- hexagonal VSi2: vdW-DF3-opt2 longitudinal speed of sound 8.96 km/s, transverse speed of sound 5.65 km/s, Debye temperature 793 K; vs expt.: longitudinal speed of sound 8.757 km/s (ultrasonic), transverse speed of sound 5.535 km/s (ultrasonic), Debye temperature 660 K (calorimetric, low-temperature specific heat)
- Li2Pd3B [P4332]: optB88-vdW longitudinal speed of sound 4.68 km/s, transverse speed of sound 2.00 km/s, Debye temperature 280 K; vs expt.: Debye temperature 230 K (polycrystal, calorimetric, normal-state specific heat below 3 K)
- rocksalt AgBr: r2SCAN+D3 longitudinal speed of sound 3.10 km/s, transverse speed of sound 1.28 km/s, Debye temperature 147 K; vs expt.: longitudinal speed of sound 2.9 km/s, Debye temperature 144 K (298 K, calorimetric, room temperature fit)
- A15 V3Ir [Pm-3n]: AM05 longitudinal speed of sound 6.34 km/s, transverse speed of sound 3.50 km/s, Debye temperature 489 K; vs expt.: Debye temperature 460 K (calorimetric, specific heat)
- Y2Fe14B [P4_2/mnm]: r2SCAN+rVV10 longitudinal speed of sound 6.09 km/s, transverse speed of sound 3.40 km/s, Debye temperature 476 K; vs expt.: Debye temperature 429 K (298 K)
- chalcopyrite CuGaSe2 [I-42d]: SCAN longitudinal speed of sound 4.49 km/s, transverse speed of sound 2.41 km/s, Debye temperature 284 K; vs expt.: Debye temperature 280 K (chalcopyrite)
- vulcanite CuTe [Pmmn]: r2SCAN+D4 longitudinal speed of sound 2.63 km/s, transverse speed of sound 1.49 km/s, Debye temperature 168 K
- perovskite KTaO3: GGA-PBEsol longitudinal speed of sound 7.30 km/s, transverse speed of sound 4.28 km/s, Debye temperature 600 K; vs expt.: Debye temperature 594 K (cubic perovskite, from elastic constants, low-temperature limit)
- FeTe2O5Br [P21/c]: GGA-PBEsol longitudinal speed of sound 3.24 km/s, transverse speed of sound 1.80 km/s, Debye temperature 226 K
- EuIr2Si2 [I4/mmm]: rev-vdW-DF2 longitudinal speed of sound 4.93 km/s, transverse speed of sound 2.93 km/s, Debye temperature 374 K; vs expt.: Debye temperature 270 K (single crystal, calorimetric, low-temperature specific heat)
- body-centered cubic Nb: r²SCAN longitudinal speed of sound 4.93 km/s, transverse speed of sound 1.67 km/s, Debye temperature 204 K; vs expt.: longitudinal speed of sound 4.92 km/s (polycrystal, 293 K), transverse speed of sound 2.1 km/s (polycrystal, 293 K), Debye temperature 275 K (bcc, 298 K)
- CaBi2 [Cmcm]: AM05 longitudinal speed of sound 2.89 km/s, transverse speed of sound 1.58 km/s, Debye temperature 168 K; vs expt.: Debye temperature 157 K (orthorhombic ZrSi2 type, single crystal, calorimetric, low-temperature specific heat in 500 Oe)
- trirutile NiTa2O6: vdW-DF-cx longitudinal speed of sound 6.09 km/s, transverse speed of sound 3.17 km/s, Debye temperature 460 K
- EuO [Fm-3m]: vdW-DF2 longitudinal speed of sound 4.54 km/s, transverse speed of sound 2.66 km/s, Debye temperature 339 K; vs expt.: Debye temperature 350 K
- zinc-blende GaSb [F-43m]: optB88-vdW longitudinal speed of sound 3.94 km/s, transverse speed of sound 2.31 km/s, Debye temperature 244 K; vs expt.: longitudinal speed of sound 4.26 km/s (298 K), transverse speed of sound 2.52 km/s, Debye temperature 266 K (zincblende, 300 K)
- Eu [Im-3m]: vdW-DF2 longitudinal speed of sound 2.15 km/s, transverse speed of sound 1.22 km/s, Debye temperature 108 K; vs expt.: Eu (bcc, Im-3m): Debye temperature 127 K (0 K)
- Ni2ZrSn [Fm-3m]: revPBE longitudinal speed of sound 4.85 km/s, transverse speed of sound 2.29 km/s, Debye temperature 300 K; vs expt.: Debye temperature 318 K (calorimetric, low-temperature specific heat)
- cubic CdS [F-43m]: revTPSS longitudinal speed of sound 4.03 km/s, transverse speed of sound 1.82 km/s, Debye temperature 204 K; vs expt.: CdS (P63mc): longitudinal speed of sound 4.5 km/s (300 K), transverse speed of sound 1.79 km/s; CdS (wurtzite, P63mc): Debye temperature 219.32 K (from elastic constants)
- CeNi2Al3 [P6/mmm]: r2SCAN+rVV10 longitudinal speed of sound 6.19 km/s, transverse speed of sound 3.69 km/s, Debye temperature 483 K
- orpiment (As2S3) [P21/c]: rVV10 longitudinal speed of sound 3.43 km/s, transverse speed of sound 1.96 km/s, Debye temperature 211 K; vs expt.: As2S3 (amorphous): longitudinal speed of sound 2.6 km/s (298 K), transverse speed of sound 1.49 km/s (290 K), Debye temperature 450 K (calorimetric, glass, from Cp-T curves up to Tg, ±50 K, heat capacity curves)
- Nb2CAs MAX phase: MS2 longitudinal speed of sound 7.01 km/s, transverse speed of sound 4.03 km/s, Debye temperature 548 K; vs expt.: Debye temperature 520 K (211 MAX phase, calorimetric)
- C15b ZrNi5: revPBE+D3 longitudinal speed of sound 6.12 km/s, transverse speed of sound 3.41 km/s, Debye temperature 493 K; vs expt.: Debye temperature 485 K (AuBe5 type)
- rocksalt LiCl: vdW-DF-cx longitudinal speed of sound 5.62 km/s, transverse speed of sound 3.39 km/s, Debye temperature 437 K; vs expt.: longitudinal speed of sound 5.26 km/s (298 K), transverse speed of sound 3.052 km/s (rock salt, 295 K, Hill average of single-crystal constants, ultrasonic pulse), Debye temperature 422 K (calorimetric, low-temperature limit)
- zinc-blende InAs [F-43m]: r²SCAN longitudinal speed of sound 4.16 km/s, transverse speed of sound 2.28 km/s, Debye temperature 246 K; vs expt.: longitudinal speed of sound 4.2 km/s, transverse speed of sound 2.35 km/s, Debye temperature 251 K (zincblende, 0 K, from elastic constants)
- NdAlGe [I4_1md]: optB88-vdW longitudinal speed of sound 4.93 km/s, transverse speed of sound 2.93 km/s, Debye temperature 341 K
- Mn5Si3-type Zr5Si3 [P6_3/mcm]: optB86b-vdW longitudinal speed of sound 6.47 km/s, transverse speed of sound 3.79 km/s, Debye temperature 468 K; vs expt.: Debye temperature 434 K (calorimetric, low-temperature specific heat)
- KAl3(SO4)2(OH)6 [R-3m]: PBE+D3 longitudinal speed of sound 6.87 km/s, transverse speed of sound 4.30 km/s, Debye temperature 655 K
- BaMn2Sb2 [I4/mmm]: vdW-DF-cx longitudinal speed of sound 3.40 km/s, transverse speed of sound 1.87 km/s, Debye temperature 209 K; vs expt.: Debye temperature 202 K (tetragonal ThCr2Si2-type, calorimetric, heat capacity)
- RbOs2O6 β-pyrochlore: vdW-DF-cx longitudinal speed of sound 5.91 km/s, transverse speed of sound 3.45 km/s, Debye temperature 466 K; vs expt.: Debye temperature 186 K (β-pyrochlore)
- CrB-type NbB [Cmcm]: SCAN longitudinal speed of sound 8.48 km/s, transverse speed of sound 5.20 km/s, Debye temperature 758 K; vs expt.: Debye temperature 566 K (calorimetric, traces of Nb3B2, low-temperature specific heat)
- ZB InP: SCAN longitudinal speed of sound 4.95 km/s, transverse speed of sound 2.73 km/s, Debye temperature 304 K; vs expt.: longitudinal speed of sound 5.13 km/s, transverse speed of sound 3.103 km/s (zincblende, 300 K, one of two shear modes), Debye temperature 321 K (zincblende, 0 K)
- B1 NaF: revPBE longitudinal speed of sound 5.35 km/s, transverse speed of sound 3.20 km/s, Debye temperature 439 K; vs expt.: longitudinal speed of sound 5.67 km/s (298 K), transverse speed of sound 3.33 km/s (cubic, single crystal, 298 K), Debye temperature 492 K (cubic, single crystal)